Computed values

Cs2CaMgF6 (R-3m) was studied in r²SCAN0, where its theoretical band gap Eg equals 10.55 eV.
K2Pt (Fm-3m) was studied in DFT-r2SCAN, where its density ρ equals 4.22 g/cm3 and its cohesive energy per atom equals 2.49 eV per atom.
Rb2CuO2 (Immm) was studied in DFT-r2SCAN, where its theoretical minimum direct energy gap equals 0.37 eV.
MoMnO4 (I41md, tetragonal) was studied in r²SCAN+U, where its volume equals 10.8 A^3/atom. Experimentally, MoMnO4 (C2/m) has a volume of 14.23 Å³/atom (diffraction).